Calculated properties

With r²SCAN, we obtain for Co2Fe3Ni2 (Imm2) (remark: doubtful: it relaxed to a cell whose proportions differ from the given one's by over 8%) a heat of formation of -0.04 eV atom⁻¹.
Calculations on stannite ZnCu2GeSe4 with LDA (remark: doubtful: it includes the strain energy of another functional's geometry) yield a heat of formation of -0.33 eV atom⁻¹.
Calculations on AgMg2F5 (Cmcm) (under biaxial strain of -2% in the (001) plane) with HSE06 yield a theoretical bandgap energy of 4.34 eV.
Calculations on Nb2MnO6 (P4_2/mnm) with r²SCAN yield a heat of formation of -2.73 eV atom⁻¹.
With LDA, we obtain for GaAlZnCu4Mn (P4/mmm) a magnetic moment per atom of 0.38 μB per atom.
With MACE-MPA-0 (machine-learned potential), we obtain for MnCu2Ga (P4/mmm) (remark: not the ground state) an elastic Debye temperature θ_D of 332.9 K.
Calculations on SnHfGe2O8 (C2/m) with r²SCAN yield a S-wave velocity of the polycrystalline material of 4.075 km/s and an elastic Debye temperature θ_D of 611.4 K.
With r²SCAN, we obtain for MnMg6As2 (P-62m) (P-62m-type order, 50% pairs of dissimilar atoms) a magnetic moment per atom of 0.46 μB per atom.
With PBEsol, we obtain for PdIrFe4Ge2 (P-4m2) a theoretical bandgap energy of 0.00 eV.
With LDA, we obtain for B2 NbRu (Pm-3m) a volume per atom of 15.1 Å³ per atom. Measurements on it find a volume of 16.14 Å³/atom (diffraction).
Calculations on Cu6NiNb2Ti (P4mm) with r²SCAN yield a unit cell dimension a of 2.944 Å, a lattice parameter c of 15.28 Å, a mass density of 8.447 g/cm³ and an average nearest-neighbor distance of 2.508 Å.
With PET-OMat-S (machine-learned potential), we obtain for Al2GaCo (Cmcm) (under biaxial strain of -1% in the (010) plane) a total energy per atom referenced to zero strain of 1.468 meV atom⁻¹ and an average in-plane stress (tensile positive) of -1.689 GPa.
With PBEsol, we obtain for In5AlP6 (P31m) a volume per atom of 24.5 Å³ per atom.
Calculations on Sn6NiPd (P-1) with PBEsol (remark: without LO-TO splitting) yield a highest phonon wavenumber at q = 0 (without LO–TO splitting) of 238 cm-1.
Calculations on Al3MnY3Si2 (P-62m) with PBEsol+DMFT yield a theoretical bandgap energy of 0.00 eV.
With r²SCAN, we obtain for Ge5Si4C (Imm2) (under biaxial strain of -1.5% in the (001) plane) a maximum first-shell bond length around germanium of 2.389 Å and a perpendicular strain ε_⊥ along the (001) normal of 1.090 %.